formula & symmetry & case & method & result & expt. \\
\hline
Ge$_{4}$HBr$_{3}$·2H$_{2}$O & P1 & - & r2SCAN+rVV10 & density 3.62 g/cm^3; signed distance to the hull of all other phases (positive above) 66 meV/atom; energy of cohesion 3.31 eV atom⁻¹ & - \\
K$_{2}$PbF$_{6}$ & P-3m1 & - & DFT-r2SCAN & density 4.63 g/cm^3; signed distance to the hull of all other phases (positive above) -11 meV/atom; energy of cohesion 3.71 eV atom⁻¹ & - \\
BiPO$_{4}$ & Cm & - & DFT-r2SCAN & cell volume per atom 13.4 Å3/atom & BiPO4 (P21/m): volume 13.44 Å³/atom (diffraction) \\
L12 YAl$_{3}$ & - & wavelength: 555, thickness: 10 & DFT-r2SCAN & yellowness (b*) -3; CIELAB chroma 4; solar absorptance of a flat surface 39 %; luminous transmittance in daylight (10 nm film) 11 %; hyperbolic window width ΔE 0.00 eV; absolute reflectance anisotropy between polarizations at 555 nm 0 points & - \\
MoH$_{2}$ & P6$_{3}$mc & - & PBEsol with the coupling to phonons & linear specific heat coefficient 2.77 mJ/(mol K²) & - \\
TiReTc & P-3m1 & wavelength: 633, thickness: 10 & DFT-PBEsol & minimum principal-axis plasma energy ħω_p,min 5.03 eV; ω$_{p}$,mid/ω$_{p}$,max (principal values) 0.93; reflectance R at λ = 633 nm 63 %; plasmonic figure of merit −ε′/ε″ at 633 nm 0.00; lightness in CIE L*a*b* colour space 83; a* (redness/greenness) 1 & - \\
LiTaN$_{2}$ & R-3m & - & DFT-r2SCAN & electron effective mass m* 0.57 m_e & - \\
SrSnO$_{3}$ & Imma & - & a calculation of effective masses (r2SCAN on HSE06's structure, without spin-orbit coupling) & lowest hole effective mass in any crystal direction 1.39 m_e; effective hole mass m$_{h}$* along the direction of largest mass 2.90 m_e; vertical energy spacing from the valence band edge to the next band below 0.54 eV; smallest r2SCAN-calculated vertical energy difference between the electron band and the next band near the CB edge 3.74 eV; minimum energy spacing between the highest and second-highest valence bands near the band edge 0.15 eV & - \\
TaCoB2 & Pnma & - & DFT-r2SCAN & majority-minus-minority spin polarisation of the current 0.0 %; ħω_p (minimum over directions) 1.82 eV; free-carrier plasma frequency along the direction where it is highest 2.01 eV; ρλ product 30.8 10⁻¹⁶ Ω m²; ρ$_{0λ}$ along the optimal transport axis 28.2 10⁻¹⁶ Ω m²; resistivity–mean free path product along the least favorable axis 35.9 10⁻¹⁶ Ω m² & - \\
Na$_{2}$Hg$_{3}$PbBi$_{4}$ & P4/mmm & - & r2SCAN+rVV10, from the optical spectrum & plasma frequency of the Drude term 7.73 eV & - \\
tetragonal MnCuAs & P4/nmm & - & DFT-r2SCAN & cell volume per atom 15.1 Å3/atom & - \\
TiAsTe & Immm & - & DFT-r2SCAN & cell volume per atom 20.3 Å3/atom & volume 20.00 Å³/atom (153 K, diffraction) \\
AlB2C & R-3m & - & DFT (LDA) & TDDFT absorption depth at 30.4 nm 44.9 nm; TDDFT absorption depth at 58.4 nm 9.8 nm; R(30.4 nm) from TDDFT 0.83 %; R(58.4 nm) from TDDFT 25.8 % & - \\
Hg$_{2}$Sb$_{3}$Cl & C2/c & - & DFT-HSE06 & calculated direct gap E$_{g}$^dir 1.48 eV & - \\
RbAuO & I4/mmm & - & DFT-r2SCAN & ΔE$_{f}$ -0.94 eV atom⁻¹ & - \\
BaHf$_{2}$SnO$_{6}$ & R3m & - & DFT-HSE06 & calculated E$_{g}$ 4.37 eV & - \\
PbSn$_{3}$Se$_{2}$S$_{2}$ & Pm & - & DFT-r2SCAN & electron effective mass m* 0.22 m_e & - \\
Pb2ZrTiO6 & R3 & - & r2SCAN+rVV10 & cell volume per atom 13.3 Å3/atom & - \\
Lu$_{2}$Pd$_{2}$Sn & P4/mbm & - & DFT-r2SCAN & total magnetic moment per atom 0.00 μB/atom & - \\
Na$_{2}$LiGa$_{3}$I$_{12}$ & P2$_{1}$/c & - & r2SCAN+rVV10 & density 4.32 g/cm^3; signed distance to the hull of all other phases (positive above) 1 meV/atom; energy of cohesion 2.55 eV atom⁻¹ & - \\
KBiF4 & P4/mmm & - & r2SCAN+rVV10 & total magnetic moment per atom 0.00 μB/atom & - \\
In$_{2}$TeSe & R-3m & - & DFT-r2SCAN & density 6.54 g/cm^3; signed distance to the hull of all other phases (positive above) 126 meV/atom; energy of cohesion 2.85 eV atom⁻¹; DOS at the Fermi level 0.47 per eV per atom & - \\
LuMgCuAs$_{2}$ & P3m1 & - & DFT-HSE06 & static dielectric constant κ 20.3 & - \\
RaPd$_{2}$Ge & R-3m & - & DFT-r2SCAN & ΔE$_{f}$ -0.61 eV atom⁻¹ & - \\